DFT results

Crystal, Symmetry, Case, Functional, Calculated E_gap [eV], expt.
Ir2 W3 Zr3, #25, in the Zr₃Nb₃Ir₂ lattice, r²SCAN+SOC, 0.00, -
zinc tungstate (ZnWO₄), #5, -, HSE06 hybrid DFT, 2.56, -
B4 P3 Sb1, #38, -, DFT-LDA, 0.43, -
calcium thioaluminate (CaAl₂S₄), #97, -, r2SCAN meta-GGA, 4.03, "CaAl2S4 (Fddd): band gap 4.63 eV (single crystal, 300 K, optical energy gap)"
barium metaniobate (BaNb₂O₆), #51, -, TPSSh, 2.78, "BaNb2O6 (C2221): band gap 3.84 eV (powder, diffuse reflectance)"
wurtzite-stannite CZGS, #31, uniaxial strain ε = -0.8% along [010], HSEsol, 1.75, "unstrained Cu2ZnGeS4 (wurtz-stannite, Pmn21): band gap 2.14 eV (indirect, E parallel to b, extrapolated to 0 K, polarised optical absorption)"
Hf1 Mo1 N6 Zr4, #6, uniaxial strain ε = +2.4% along [001], HSE06 hybrid DFT, 0.00, -
Ca3 Ge1 O5, #215, in the Sr₃GeO₅ lattice, rSCAN, 2.69, -